compound; symmetry; case; theory; volume [Å³ per atom]; experimental value
fergusonite lutetium tantalate; C2/c; -1% uniaxial deformation along [001]; optPBE-vdW; 12; unstrained LuTaO4 (P2/c): volume = 11.92 Å³/atom (diffraction)
triclinic HfSe₂BrCl; P1; -; r2SCAN+D3(BJ); 27; -